[DFT-PBEsol] Pt2CoNi3Cu6 in #8: magnetic moment = 0.20 μB per atom
[DFT-PBEsol] Hf8Co4CuRh3 in #139: magnetic moment = 0.09 μB per atom
[r2SCAN+D3(BJ)] NiI3 in R-3, sheet, 1 layer: magnetic moment = 0.25 μB per atom
[DFT-PBEsol] Fe2Co3, (0001) slab, slab thickness ca. 10 Å, Miller indices {111} in the underlying cubic lattice, Mn substitution at the outermost Fe positions (remark: doubtful): magnetic moment = 0.40 μB per atom
[HISS] K2AgVSe4 in #70, (100) slab, thickness t = 5.9 Å: magnetic moment = 0.12 μB per atom
[DFT (r2SCAN)] Ni5Si in #65, (010) slab, thickness t = 10.2 Å (remark: doubtful): magnetic moment = 0.31 μB per atom
[hybrid DFT (HSE06)] Cu3Ta2O8 in #2 (remark: not the ground state): magnetic moment = 0.23 μB per atom
[BEEF-vdW] full-Heusler MnCo2Al: magnetic moment = 1.01 μB per atom; vs measured: saturation moment per atom = 1.002 μB (polycrystal, 4.2 K, magnetisation at 70 kOe)
[HISS] RhAg2F8 in #12, (100) slab, thickness t = 14.5 Å: magnetic moment = 0.27 μB per atom
[DFT-PBEsol] Fe4Ge in I4/m: magnetic moment = 1.63 μB per atom
[DFT-PBEsol] TiIn, (001) slab, t_film ≈ 10 Å, surface ∥ parent {10-10}_hex, Ga replacing the outermost In: magnetic moment = 0.47 μB per atom
[DFT (r2SCAN)] ZrMnGe, (001) slab, roughly 14 angstroms thick, using the ordered phase's crystallographic axes, outermost zirconium atoms replaced by tantalum: magnetic moment = 1.01 μB per atom
[SCAN+rVV10] TiAlO3 in #62: magnetic moment = 0.20 μB per atom
[SOGGA] Pd6CoAl2 in Fmmm: magnetic moment = 0.25 μB per atom
[DFT-PBEsol] Eu2PBr in #166: magnetic moment = 3.47 μB per atom
[HISS] LiCrSe2 in #164, (10-10) slab, thickness t = 9.5 Å: magnetic moment = 0.75 μB per atom